DFT results

Q: What does r²SCAN give for MnNi2 [I41/amd]?
A: The volume is 11.5 Å^3/atom.

Task: estimate the r2SCAN+rVV10 result for silicon monoselenide [P21/c].
Answer: volume 24.5 Å^3/atom

Task: estimate the r²SCAN result for krutaite (copper diselenide).
Answer: volume 19.2 Å^3/atom
As measured, CuSe2 (Pnnm) has a volume of 20.40 Å³/atom (diffraction).

Q: What does r²SCAN give for Ti3WGe4Sb4 [P4mm]?
A: The volume is 18.5 Å^3/atom.

Q: What does r2SCAN+U+rVV10 give for cobalt aluminate [P4122]?
A: The volume is 9.4 Å^3/atom.

Q: What does r2SCAN+rVV10 give for La2GaN3 [C2/c]?
A: The volume is 15.4 Å^3/atom.

Q: What does rev-vdW-DF2 give for bismuth(III) sulfide [P-3c1]?
A: The volume is 27.5 Å^3/atom.
Measurements on Bi2S3 (Pnma) find a volume of 25.35 Å³/atom (diffraction).

Task: estimate the r2SCANh result for CsRb11(OCN)12 [C2].
Answer: volume 18.4 Å^3/atom